DFT results

AgCaSbO4 (I-4) (on the lattice of CaAgAsO4) was studied in r2SCAN meta-GGA, where its calculated direct gap Eg,dir equals 1.435 eV.

chalcopyrite SnZnP2 was studied in HISS+SOC, where its calculated electronic band gap equals 2.05 eV. Measurements on it find a band gap of 1.6 eV (chalcopyrite, direct, approximate value).

AlAuAgAsS4 (P1) was studied in HISS (remark: doubtful: it relaxed to a cell whose proportions differ from the given one's by over 8%), where its calculated electronic band gap equals 3.13 eV.

Within DFT-LDA, A15 AlV3 (remark: doubtful) is found to have a net spin moment of 0.18 μB/atom.

Within GGA-PBEsol, Hf2MgO5 (Cmcm) is found to have a mean atomic volume of 13.2 Å^3/atom.

chalcostibite CuSbS2 (Pnma) (-1.2% biaxial strain in the (100) plane) was studied in r2SCAN meta-GGA (remark: without LO-TO splitting), where its highest-frequency Γ mode without LO–TO splitting equals 348 cm^-1. Experimentally, CuSbS2 (chalcostibite, Pnma) has a highest zone-centre phonon of 335 cm⁻¹ (film, Raman).

SnZnPbTe3 (Imm2) was studied in HSEsol, where its mean atomic volume equals 29.0 Å^3/atom.

ordered Zn0.5Hg0.5Se (Cm) was studied in GGA-PBEsol, where its mean atomic volume equals 25.4 Å^3/atom.

Within HSE06 hybrid DFT, Cu9Au2Pd (P-3m1) is found to have a mean atomic volume of 13.2 Å^3/atom.

In2CuIr (Pmmm) was studied in PET-MAD-S 1.6 (machine-learned potential), where its bulk elastic modulus equals 133 GPa.

ordered Cd0.4Mg0.6S0.4Te0.6 (R3m) was studied in r2SCAN meta-GGA, where its min. optical phonon freq. at Γ (imag. as negative) equals 24.13 cm^-1.

Within MACE-MPA-0 (machine-learned potential), ZnMg5SSe2Te3 (Pm) is found to have a mean atomic volume of 29.2 Å^3/atom.

Within PBEsol on HSE06 bands+SOC, AuCaBaP (F-43m) is found to have a spherically averaged electron mobility μn (300 K) of 363.2 cm² V⁻¹ s⁻¹ and a hole mobility at 300 K averaged over x, y and z of 126.5 cm² V⁻¹ s⁻¹.

La2S2Te (Immm) was studied in GGA-PBEsol, where its min. optical phonon freq. at Γ (imag. as negative) equals 27.21 cm^-1.

TiSi3O8 (P-4) was studied in LAK, where its calculated direct gap Eg,dir equals 5.213 eV.

ordered ZrW0.5Mo0.5 (P4mm) was studied in r²SCAN+SOC (remark: doubtful), where its avg. Fermi velocity vF equals 3.576 10⁵ m/s.

Within HSE06 hybrid DFT, ordered In0.5Ga0.25Al0.25P0.75Sb0.25 (Cm) (+2% biaxial strain in the (001) plane, other dimensions held) is found to have a mean NN distance of 2.508 angstrom, a shortest Al nearest-neighbour distance of 2.442 angstrom and a first-shell Al bond distance (max.) of 2.640 angstrom.

ordered Ga0.75Al0.25Sb0.5P0.5 (Cmm2) was studied in mBJ, where its CBM effective mass equals 0.20 m0.

ordered Ca0.25Sr0.75S (P4/mmm) was studied in HSE06 hybrid DFT, where its mean atomic volume equals 26.5 Å^3/atom.

Within GGA-PBEsol, Rh4Cr (I4/m) (+0.5% uniaxial strain along [100]) is found to have a mean atomic volume of 13.2 Å^3/atom.

Within r2SCAN meta-GGA, SiC (P3m1) (+1.5% uniaxial strain along [11-20]) (remark: without LO-TO splitting) is found to have a highest-frequency Γ mode without LO–TO splitting of 938 cm^-1. As measured, unstrained SiC (3C (zinc blende), F-43m) has a highest zone-centre phonon of 797.5 cm⁻¹ (292 K, FTIR reflectance).

Within HISS, ordered La2Ti2Si0.5Ge0.5O9 (Cm) (remark: doubtful) is found to have a directionally averaged hole effective mass (harmonic mean) of 2.393 m0.

Within PET-MAD-S 1.6 (machine-learned potential), Ga4Sc3HfSb4 (I4mm) (remark: without LO-TO splitting) is found to have a highest-frequency Γ mode without LO–TO splitting of 250 cm^-1.

Al2Zn4TiSc (P4/mmm) was studied in r2SCAN meta-GGA, where its mean density of states in a window of roughly ±0.2 eV centred on EF equals 0.426 states/eV per atom, its electron spin polarization in an energy window around EF equals 28.12 % and its maximum local spin moment equals 0.920 μ_B.

tetragonal CdCu2GeSe4 was studied in PET-OMAD-S (machine-learned potential), where its formation energy from the elements equals -0.32 eV/atom.

Within r²SCAN+D3(BJ), ZnCuRhY (F-43m) is found to have a mean density of states in a window of roughly ±0.2 eV centred on EF of 0.546 states/eV per atom and an avg. Fermi velocity vF of 5.802 10⁵ m/s.

Within r2SCAN meta-GGA, YSc3O8 (Cm) is found to have a mean atomic volume of 11.1 Å^3/atom.

TiZr2In (P4/mmm) was studied in GGA-PBEsol, where its min. optical phonon freq. at Γ (imag. as negative) equals 89.18 cm^-1, its phonon-induced electrical resistivity parallel to the basal plane at 300 K equals 37.58 μΩ cm, its e-ph resistivity at 300 K (I ∥ c) equals 59.53 μΩ cm, its electron-phonon coupling parameter equals 0.668 and its mean free path le of conduction electrons at 300 K equals 3.400 nm.

ordered Si0.5Ge0.5 (P3m1) (+3% biaxial strain in the (0001) plane) was studied in GFN1-xTB (tight binding) (remark: without LO-TO splitting), where its highest-frequency Γ mode without LO–TO splitting equals 323 cm^-1. In the lab, Si0.5Ge0.5 (diamond-type random alloy, Fd-3m) shows a highest zone-centre phonon of 490 cm⁻¹ (film, 300 K, Raman scattering).

Within GGA-PBEsol, B3N2P (C222) (at 1.5 GPa) is found to have a min. optical phonon freq. at Γ (imag. as negative) of 360.3 cm^-1, a mean phonon thermal conductivity κph at a temperature of 300 K of 108.5 W m⁻¹ K⁻¹ and an average lattice thermal conductivity of the isotopically pure crystal at 300 K of 115.7 W m⁻¹ K⁻¹.

NbCa5O6 (C2/m) (+2.4% uniaxial strain along [100]) was studied in PET-OMat-S (machine-learned potential), where its mean atomic volume equals 13.8 Å^3/atom.

Within DD-r²SCANH, AgCs2F3 (Immm) is found to have a calculated direct gap Eg,dir of 6.503 eV.